How well do first-principles methods describe Ba2Cd (I4/mmm)?

### Volume
| source | value | notes |
|---|---|---|
| measured | 46.23 Å³/atom | diffraction |
| rev-vdW-DF2 | 44.7 Å³/atom | calculated |
| r²SCAN+SOC | 47.4 Å³/atom | calculated |
| PBEsol+SOC | 43.62 Å³/atom | calculated |
| MACE-MPA-0 (machine-learned potential) | 46.76 Å³/atom | calculated |
| PET-OMAD-S (machine-learned potential) | 43.74 Å³/atom | calculated |
| GGA-PBE | 47.22 Å³/atom | calculated |
| r²SCAN+rVV10 | 45.93 Å³/atom | calculated |
| GGA-PBEsol | 43.65 Å³/atom | calculated |
| r²SCAN | 47.4 Å³/atom | calculated |

### Lattice constant c
| source | value | notes |
|---|---|---|
| measured | 15.2 Å | diffraction |
| r²SCAN | 15.47 Å | calculated |

### Lattice constant a
| source | value | notes |
|---|---|---|
| measured | 4.272 Å | diffraction |
| r²SCAN | 4.286 Å | calculated |